First-principles data

According to PBE+D3(BJ), an atomically thin sheet of Cl2GeP2Zn2 (space group C2, monoclinic) (thickness 1 layer) (remark: doubtful) has an ionisation energy of 4.91 eV. At the rev-vdW-DF2 level, a sheet of 2H-WTe2 (space group P63/mmc) (3 layers) shows an ionisation energy of 4.87 eV. According to WC, the (11-20) surface of GeSeSn2Te2 (space group P3m1, trigonal) (6.4 Å thick layer) has an ionisation energy of 4.54 eV. According to vdW-DF-cx, an atomically thin sheet of ordered W0.5Mo0.5S1.5Se0.5 (space group Cm, monoclinic) (3-layer slab) (remark: doubtful) has an ionisation energy of 5.74 eV. According to PBEsol, the (010) surface of M'-type yttrium orthotantalate (10.8 Å thick layer) has an ionisation energy of 7.62 eV. At the LDA level, the (010) surface of mohite (dicopper tin trisulfide) (11.4 Å thick layer) shows an ionisation energy of 5.10 eV. In the lab, Cu2SnS3 (Cc) shows an ionisation energy of 5.18 eV (powder, photoemission yield spectroscopy). At the HSE06@PBE level, an atomically thin sheet of ordered AlSe0.5S0.5 (space group P3m1, trigonal) (4-layer slab) (remark: doubtful) shows an ionisation energy of 6.07 eV. At the LDA level, the (110) surface of chalcopyrite CuGaSe2 (space group I-42d) (6.0 Å film) shows an ionisation energy of 5.65 eV.